{"compound": "MoTiS4", "space_group": "P2/m", "system": "(001) plane strained biaxially by +1%", "method": "PBE+D3(BJ)", "V/N [Å^3/atom]": 18.1}
{"compound": "CoLi2GeO4", "space_group": "P2/m", "system": "under uniaxial strain of +2% in the [010] direction", "method": "LDA", "DOS near E_F (about ±0.2 eV) [states/eV per atom]": 0.460, "spin polarisation of the electronic states near the Fermi level [%]": -84.52, "maximum site-projected spin moment [Bohr magnetons]": 2.518}
{"compound": "PtSrSb", "space_group": "P-6m2", "system": "+1.5% equibiaxial strain in (0001), other strain components zero", "method": "WC", "computed energy band gap [eV]": 0.00}
{"compound": "alpha-GeTe", "space_group": "R3m", "method": "r2SCAN", "electron effective mass m* [m_e]": 0.20}
{"compound": "rutile HfO2", "space_group": "P42/mnm", "method": "revPBE", "computed lowest direct band-gap energy E_dir [eV]": 4.004, "measured": "HfO2 (monoclinic, P21/c): smallest direct gap 5.61 eV (powder, 300 K, diffuse reflectance)"}
{"compound": "CuCo7", "space_group": "C2/m", "system": "under uniaxial strain of -1% in the [001] direction", "method": "PBEsol", "V/N [Å^3/atom]": 10.6}
{"compound": "SnBi2Te4", "space_group": "I-4m2", "method": "HSE06", "computed energy band gap [eV]": 0.00}
{"compound": "ε-FeSi", "system": "under an applied pressure of 8 GPa", "method": "MACE-MPA-0 (machine-learned potential)", "V/N [Å^3/atom]": 10.3}
{"compound": "TiHfSe4", "space_group": "P-4m2", "system": "under an applied pressure of 2 GPa", "method": "PBEsol", "dilatation ΔV/V [%]": -2.149}
{"compound": "MoWNbS6", "space_group": "Cm", "method": "GFN1-xTB (tight binding)", "DOS near E_F (about ±0.2 eV) [states/eV per atom]": 0.649}
{"compound": "SnGeSeTe", "space_group": "R3m", "system": "+1% biaxial strain in the (11-20) plane", "method": "PBE", "remark": "doubtful", "electron effective mass m* [m_e]": 0.38}
{"compound": "Ga2TeS", "space_group": "R-3m", "system": "(10-10) plane strained biaxially by -0.5%", "method": "r2SCAN", "lattice parameter a [Å]": 3.950, "cell length c [Å]": 19.04, "density [g/cm³]": 5.822, "avg. NN distance r_NN [Å]": 2.723, "min. S–1NN distance [Å]": 2.676, "distance from S to its farthest first-shell neighbor [Å]": 2.704}
{"compound": "Li2F", "space_group": "P-3m1", "system": "under uniaxial strain of +1.6% in the [11-20] direction", "method": "optB88-vdW", "remark": "doubtful", "DOS near E_F (about ±0.2 eV) [states/eV per atom]": 0.133}
{"compound": "NiI2", "system": "free-standing 2D crystal", "method": "PW91+U", "maximum site-projected spin moment [Bohr magnetons]": 1.578}
{"compound": "MoHfN2", "space_group": "P-3m1", "method": "PBEsol", "bulk modulus K [GPa]": 315}
{"compound": "MoMnTaP3", "space_group": "R3", "method": "r2SCAN", "DOS near E_F (about ±0.2 eV) [states/eV per atom]": 0.473, "spin polarisation of the electronic states near the Fermi level [%]": 51.36, "maximum site-projected spin moment [Bohr magnetons]": 2.991}
{"compound": "SnHfS2Se2", "space_group": "P3m1", "method": "rev-vdW-DF2", "density [g/cm³]": 5.960, "avg. NN distance r_NN [Å]": 2.634, "lattice parameter a [Å]": 3.711, "cell length c [Å]": 12.13, "avg. NN distance at the Hf site (6 neighbors) [Å]": 2.668}
{"compound": "Ta2O5", "space_group": "Cm", "system": "+1.5% shear strain between [010] and [001]", "method": "PBEsol", "computed lowest direct band-gap energy E_dir [eV]": 3.133, "measured": "unstrained Ta2O5 (Amm2): band gap 4.0 eV (powder, diffuse reflectance)"}
{"compound": "InAlN2", "space_group": "P3m1", "method": "PBE0@PBE", "computed lowest direct band-gap energy E_dir [eV]": 2.568, "measured": "Al0.5In0.5N (alloy, wurtzite, P63mc): optical gap 2.56 eV (film, sputtered on sapphire, degenerate n-type 10^20-10^21 cm-3, Burstein-Moss shifted)"}
{"compound": "AlBP2", "space_group": "Pm", "method": "CHGNet 0.3.0 (machine-learned potential)", "V/N [Å^3/atom]": 15.7}
{"compound": "brookite TiO2", "space_group": "Pbca", "system": "(001) plane strained biaxially by -3%", "method": "GFN1-xTB (tight binding)", "V/N [Å^3/atom]": 9.2, "measured": "unstrained TiO2 (Pbca): volume 10.72 Å³/atom (diffraction)"}
{"compound": "PbGeCSi", "space_group": "Pm", "method": "WC", "remark": "doubtful", "DOS near E_F (about ±0.2 eV) [states/eV per atom]": 0.209}
{"compound": "YbMg2Sb2", "space_group": "P-3m1", "system": "+0.75% biaxial strain in the (0001) plane", "method": "PBEsol", "V/N [Å^3/atom]": 27.7, "measured": "unstrained YbMg2Sb2 (P-3m1): volume 28.24 Å³/atom (diffraction)"}
{"compound": "TiPtNi2Si4", "space_group": "Pm", "system": "+0.8% biaxial strain in the (001) plane", "method": "PBE", "distance from Ni to its farthest first-shell neighbor [Å]": 2.712, "out-of-plane strain normal to (001) [%]": -0.886}